Simulation summary

Crystal; Space group; Case; Theory; Remark; Result; measured
(110)-oriented Re1 Ru3 Si4 surface; Im-3m; -; r²SCAN; -; γ_surf 1.92 J/m²; -
Sc1 Si1 Te3; R-3; temperature: 300, mass of: Sc, mass: 175.0; Boltzmann equation in r²SCAN+rVV10, with Sc's mass set to 175; relaxed again to a c axis 8% shorter than its try's; "κl,avg (300 K, BTE, r2SCAN, mass of one element modified) 3.96 W/(m·K); largest eigenvalue of κ_lat (r2SCAN, phonon BTE, T = 300 K, one element's mass altered) 5.44 W/(m·K); lowest directional κL at 300 K (r2SCAN, phonon BTE, mass of one element altered) 0.98 W/(m·K); lattice thermal conductivity anisotropy κ_max/κ_min at 300 K with one element's mass changed (BTE, r2SCAN) 5.56; r2SCAN BTE isotope-pure κph at T = 300 K, averaged over directions, with one element assigned a different mass 4.02 W/(m·K); average phonon linewidth-to-frequency ratio at 300 K from the r2SCAN Boltzmann transport equation with the mass of one element modified 0.77 %"; -
Ca4 Ga3 Zn1; Pmm2; -; r²SCAN; -; "smallest principal value of the phonon-limited resistivity tensor at 300 K 28.00 μΩ-cm; resistivity anisotropy ρ_max/ρ_min 7.28; phonon-limited resistivity at 77 K from the Ziman formula (r2SCAN) 11.18 μΩ-cm; phonon-limited temperature coefficient of resistivity α (r2SCAN, 300 K) 0.344 % per K; Drude momentum relaxation time at T = 300 K calculated with r²SCAN 6.9 fs; plasma energy ħω_p (r2SCAN) 3.68 eV"; -
zinc-blende ZnTe; -; -; HSE; -; calculated direct band gap 2.32 eV; band gap = 2.26 eV (298 K)
mercuric sulfate; Pmn21; -; the Bethe-Salpeter equation (on r²SCAN's bands); -; "BSE-calculated electron–hole binding energy of the lowest-lying spin-singlet exciton 0.424 eV; energy of the first non-dark singlet exciton relative to the lowest singlet 367 meV; energy of the lowest singlet exciton relative to the lowest triplet 62.5 meV"; -
Tm2BeB3C2; Pmc21; -; r²SCAN; -; "r2SCAN full-QHA average linear CTE at 300 K 6.7 ppm/°C; minimum eigenvalue of the thermal expansion tensor at T = 300 K calculated with r2SCAN 2.2 ppm/°C; largest principal value of the r²SCAN thermal expansion tensor at 300 K 11.8 ppm/°C"; -
B3 Cr2; Cmcm; -; r²SCAN; -; V/N 8.0 Å^3/atom; volume = 8.10 Å³/atom (diffraction)
Al38 Cd1 Sb40 Ti1; P-42m; -; r²SCAN+rVV10; -; formation energy from the elements -0.21 eV atom⁻¹; -
(103)-oriented Bi1 K1 Pb1 surface; Pnma; -; r²SCAN+rVV10; may be polar; γ_surf 0.32 J/m²; -
magnesium nitride; I4/mmm; -; r²SCAN; -; calculated bandgap energy 0.77 eV; Mg3N2 (anti-bixbyite, Ia-3): band gap = 2.8 eV
Mg2SnS4; Cmmm; -; r²SCAN+rVV10; -; "theoretical density 3.48 g/cm3; E_hull (compound itself excluded from the hull) -4 meV per atom; cohesive energy Ec 3.95 eV atom⁻¹"; Mg2SnS4 (orthorhombic, Pnma): density = 3.237 g/cm³ (single crystal, calculated from X-ray cell)
PbSe; I41/amd; -; r²SCAN+rVV10; -; "theoretical density 8.22 g/cm3; cohesive energy Ec 3.54 eV atom⁻¹"; PbSe (Fm-3m): density = 8.15 g/cm³ (300 K), cohesive energy = 523 kJ/mol (heats of formation)
Ba4 N4 Zr1; P-1; temperature: 300, mass of: N, mass: 127.6; Boltzmann equation in r²SCAN, with N's mass set to 127.6; -; "relative coherence contribution to the lattice thermal conductivity at 300 K (BTE, r2SCAN, one element's mass changed) 51.99 %; four-phonon contribution to the total scattering rate of heat-carrying phonons at 300 K with one element's mass modified (BTE, r2SCAN) 21.5 %; phonon mean free path at 50% cumulative lattice thermal conductivity at 300 K (BTE, r2SCAN, one element's mass changed) 1.8 nm; κL along a at 300 K (BTE, r2SCAN, one element's mass modified) 0.63 W/(m·K); r2SCAN lattice thermal conductivity κ_lat in the b direction at 300 K from the Boltzmann transport equation with one element's mass altered 0.55 W/(m·K); r²SCAN Boltzmann transport lattice thermal conductivity κ_lat along c at 300 K with an artificial mass for one element 0.61 W/(m·K)"; -
(101)-oriented K3 Mg2 Na1 O8 Si2 surface; P-4; -; r²SCAN+rVV10; perhaps lowered by a distortion; γ_surf 0.98 J/m²; -
(10-12)-oriented Ac1 Pt1 Sb1 surface; P63/mmc; -; r²SCAN; -; γ_surf 0.81 J/m²; -
karrooite (magnesium dititanate); Cmcm; -; r²SCAN; -; "electronic dielectric constant 5.02; frequency of the lowest-lying optic mode at the zone centre 59 cm^-1; wavenumber of the highest vibrational mode at the Brillouin zone center with TO–LO splitting 923 cm^-1; mean infrared-active phonon frequency 119 cm^-1; smallest principal static dielectric constant 21.8"; -
As1 I1 Zn2; I-42d; -; r²SCAN+rVV10; -; V/N 26.8 Å^3/atom; -
Ge4 O3 S5; P2; -; r²SCAN; -; formation energy from the elements -0.84 eV atom⁻¹; -
Te3 Zr2; R-3; -; r²SCAN+rVV10; -; V/N 28.4 Å^3/atom; -
Ge3 Se1 Te2; P-3m1; -; r²SCAN+rVV10; -; "theoretical density 6.21 g/cm3; E_hull (compound itself excluded from the hull) 64 meV per atom; cohesive energy Ec 3.38 eV atom⁻¹"; -
Al1 As2 Li1 Si7; P63mc; -; r²SCAN; -; magnetization M 0.00 μB/atom; -
Cu1 Ge1 Ir3 Na1 Sb2 Sn1 Ta3; R3m; temperature: 300; Boltzmann equation in PET-MAD, on a structure that the potential relaxed and DFT didn't; -; "off-diagonal share of the lattice thermal conductivity at 300 K in an MLIP-based BTE calculation 1.51 %; 4ph share of the total scattering rate of heat-carrying phonons at 300 K (phonon BTE with an ML potential) 5.0 %; MLIP-BTE mean free path Λ50 at 50% thermal conductivity accumulation at 300 K 30.7 nm; lattice contribution to the a-axis thermal conductivity at 300 K (MLFF + BTE) 7.45 W/(m·K); MLIP-based phonon thermal conductivity in the b direction at 300 K from Boltzmann transport theory 7.45 W/(m·K); c-axis lattice thermal conductivity at 300 K from the Boltzmann transport equation with a machine-learned potential 1.93 W/(m·K)"; -
SiO2; Immm; -; HSE06, on the structure from r²SCAN; -; electronic contribution to the relative permittivity at the HSE06 level 1.70; SiO2 (α-quartz, P3121): electronic permittivity = 2.4
As1 Ge1 La1 O6; P312; -; HSE; -; calculated bandgap energy 5.84 eV; -
Al1 Cd2 Cs2 In1 Te6; C2; -; HSE; -; calculated bandgap energy 2.13 eV; -
Mg1 N4 Sc1 Zr2; P4/mmm; -; r²SCAN; -; V/N 11.5 Å^3/atom; -
As1 Cd2 In6 P9 Sn2; C2; -; r²SCAN+rVV10; -; "modulus of rigidity (G) 32 GPa; elastic modulus (E) 84 GPa"; -
Ag1 N1 Sc3; Pm-3m; -; r²SCAN; -; bulk modulus B 114 GPa; -
Bi1 Nb7; Pm-3; -; r²SCAN; -; "theoretical density 9.46 g/cm3; E_hull (compound itself excluded from the hull) -3 meV per atom; cohesive energy Ec 5.94 eV atom⁻¹; electronic density of states at the Fermi level N(EF) 0.50 per eV per atom"; -
LiInO2; Pna21; -; r²SCAN; -; "modulus of rigidity (G) 27 GPa; elastic modulus (E) 73 GPa"; -
(13-1)-oriented Li4 Ni3 O9 Ti2 surface; C2/m; -; r²SCAN; -; γ_surf 1.11 J/m²; -
Ba1 La1 O6 Sc1 Ti1; R3; gap: G0W0; r²SCAN with the gap of G0W0 from r²SCAN, with independent particles; -; "maximum principal long-wavelength index of refraction 2.12; Wemple–DiDomenico oscillator energy 9.1 eV"; -